Computed values

BaCa₂Pb₃S₆ (space group C2/m) by HSE06 hybrid DFT → calculated band gap 2.33 eV
Rh7Ga (space group Fm-3m), on the lattice of Co7Ga by r2SCAN meta-GGA → lowest optical phonon frequency at Γ (imaginary shown as negative) 157.1 cm-1
Ti₃Se (space group Cmcm) by r2SCAN meta-GGA → E_form -0.71 eV per atom
lanthanum orthoantimonate (space group I4₁/a) by DD-r2SCANH → calculated min. direct gap 5.686 eV
BaSr₃Mg₂P₄ (space group Cm) by r2SCAN meta-GGA → E_form -1.21 eV per atom
Zn2CuAs (space group Fm-3m) by r2SCAN meta-GGA → E_form 0.26 eV per atom
silver aluminium sulfide (space group Pna2₁), pressure: 2 GPa by HSE06 hybrid DFT → calculated min. direct gap 3.347 eV; vs observed: AgAlS2 (I-42d) at ambient pressure: band gap = 3.19 eV (single crystal, 300 K, thermoreflectance)
CsRb₂LaI₆ (space group R3) by SevenNet-0 (machine-learned potential) → average volume per atom 59.6 A^3/atom